Simulation summary

Crystal & Space group & Case & measured & Method & Remark & Result \\
\hline
cubic Laves phase Zn$_2$Hf & - & molybdenum substituting for hafnium, 1 out of 8 & - & GGA-PBEsol & - & substitution energy 0.38 eV \\
hexagonal AgCaP & P-62m & (10-10) facet, thickness t = 12.2 Å & - & GGA-PBE & - & surface energy γ 0.94 J/m^2 \\
orthorhombic Bi$_2$SeSCl$_2$ & Pmc2$_1$ & - & - & PW91 & - & orientationally averaged effective hole mass (harmonic average) 0.843 m_0 \\
tetragonal lithium nitride hydride (Li$_4$NH) & I4$_1$/a & (0 0 1) facet, thickness t = 9.8 Å & - & LAK & - & ionization potential (IP) 2.47 eV \\
2H-WS2 & P63/mmc & - & band gap 1.35 eV (2H) & HSE06@PBE & - & calculated width of the largest electronic gap close to E$_F$ 1.497 eV; calculated electronic gap between occupied and empty levels 1.497 eV \\
monoclinic Nb$_2$Mn$_2$O$_7$ & C2/m & - & - & GGA-PBEsol & not the ground state & m$_e$* 1.47 m_0 \\
L12 Zn$_3$Ti & Pm-3m & (1 1 1) facet, thickness t = 8.9 Å & - & DFT-LDA & doubtful: it includes the strain energy of another functional's geometry & surface energy γ 1.74 J/m^2 \\
trigonal GaIn$_2$P$_3$ & P3m1 & (11-20) facet, thickness t = 8.1 Å & - & GGA-PBEsol & - & E$_{vac}$ − E$_{CBM}$ 4.03 eV \\
orthorhombic PdCoFe$_2$ & Cmcm & - & - & GGA-PBEsol & - & total magnetic moment per atom 1.84 μB/atom \\
monoclinic SnGeSb$_2$Se$_2$Te$_3$ & Cm & - & - & SevenNet-0 (machine-learned potential) & - & formation energy -0.20 eV atom⁻¹ \\
niobium carbide (NbC) & - & slab model of the (0001) surface, around 9 angstroms thick, outermost niobium swapped out for indium & - & GGA-PBE & - & work function Φ 3.65 eV \\
chalcopyrite magnesium silicon arsenide & - & sulfur substituting for arsenic, 1 out of 16 & - & GGA-PBEsol & - & substitution energy 0.01 eV \\